rigid-ion Morse (force field) run on BaCaO2 [P-6m2, No. 187] finished: bulk modulus K = 77 GPa
MACE-MPA-0 (machine-learned potential) run on NiFe9 [P-6m2, No. 187] finished: frequency of the lowest Γ-point optical mode (negative values denote imaginary frequencies) = 29.73 cm-1
PET-MAD-S 1.6 (machine-learned potential) run on kesterite Cu2ZnSnSe4 finished: mean atomic volume = 23 Å³/atom; vs experimental value: Cu2ZnSnSe4 (I-42m): volume 22.93 Å³/atom (diffraction)
r2SCAN run on PbBaZr2O6 [P4/mmm] finished: cell parameter a = 4.185 angstrom, unit-cell parameter c = 8.364 angstrom, volumetric mass density = 7.062 g/cm^3, ⟨d_NN⟩ = 2.260 angstrom, shortest Zr–neighbor distance in the first coordination shell = 2.070 angstrom, first-shell Zr bond distance (max.) = 2.112 angstrom
PBEsol run on SnPbSi [Cm, No. 8] finished: formation enthalpy = 0.2 eV per atom
r2SCAN run on Pb2Si3C2Ge3 [R3m, No. 160] finished: mean atomic volume = 20 Å³/atom
TPSS run on HfWO5 [Pmn21, No. 31], pressure: 16 GPa (remark: doubtful) finished: hole eff. mass (directional harmonic avg.) = 1.527 mₑ
PBE run on CaMgFeH6 [F-43m] finished: mean atomic volume = 8 Å³/atom
PET-MAD-S 1.6 (machine-learned potential) run on GaAlAsSb [P3m1] (remark: without LO-TO splitting) finished: highest-frequency Γ mode without LO–TO splitting = 356 cm-1
r2SCAN run on Ge2SeTe [Cm, No. 8], uniaxial [010] strain of +1.5% finished: mean atomic volume = 26 Å³/atom
PW91 run on Sn2GeSi [C2/m, No. 12], (100) in-plane biaxial strain of +4.5% finished: E_strained − E_unstrained = 38.03 meV/atom, mean in-plane stress σ_∥ (positive = tensile) = 4.345 GPa
r2SCAN+rVV10 run on CaAl2Si2 [P-3m1, No. 164] finished: D(E) averaged from about 0.2 eV below to about 0.2 eV above E_F = 0.102 states/eV per atom
r2SCAN run on TlCrO2F2 [P21/m, No. 11] finished: maximum atom-resolved spin moment = 1.200 μB
HSE06 run on layered perovskite LiLaNb2O7 [I-4m2, No. 119] finished: theoretical lowest direct bandgap = 3.330 eV
PBE run on GaAl3O6 [Cm, No. 8], (100) in-plane biaxial strain of -2% finished: electron effective mass m* = 0.35 mₑ
PBEsol run on Na6AsPS4Se4 [P1, No. 1], (001) in-plane biaxial strain of -0.5% finished: hole eff. mass (directional harmonic avg.) = 0.818 mₑ, E_strained − E_unstrained = 0.295 meV/atom, mean in-plane stress σ_∥ (positive = tensile) = -0.222 GPa
PET-OMat-S (machine-learned potential) run on Hg2AuBi [F-43m, No. 216], pressure: 1.5 GPa finished: mean atomic volume = 24 Å³/atom
MACE-MPA-0 (machine-learned potential) run on Sc4Sb2O [I4/mmm, No. 139] finished: C44 = 3.35 GPa
PBEsol run on Ru3Ni5Ge2Si2 [P3m1, No. 156] finished: mean atomic volume = 12 Å³/atom
PW91 run on Mg2CdZnO4 [P4mm] finished: mean atomic volume = 11 Å³/atom
GW (G0W0 from PBE) run on AlTaO4 [Cmmm, No. 65], shear strain of +5.4% between the [100] and [001] directions finished: theoretical lowest direct bandgap = 3.520 eV
PBEsol run on CaPbTi2O6 [P4mm, No. 99], uniaxial [110] strain of +2.4% finished: cell parameter a = 3.893 angstrom, unit-cell parameter c = 7.971 angstrom, volumetric mass density = 6.036 g/cm^3, ⟨d_NN⟩ = 2.006 angstrom, shortest Pb–neighbor distance in the first coordination shell = 2.571 angstrom, first-shell Pb bond distance (max.) = 2.809 angstrom
PBE run on antiperovskite Co3InN, uniaxially strained by +2% along [111], zero transverse strain finished: theoretical energy gap = 0.0 eV
PBEsol run on TaNbN2 [Imm2, No. 44] finished: hole eff. mass (directional harmonic avg.) = 0.155 mₑ, modulus of rigidity (Hill average) = 259.8 GPa, Young's modulus (Voigt–Reuss–Hill average) = 625.0 GPa, isotropic Poisson ratio (VRH) = 0.203, v_L (polycrystal) = 7.698 km s⁻¹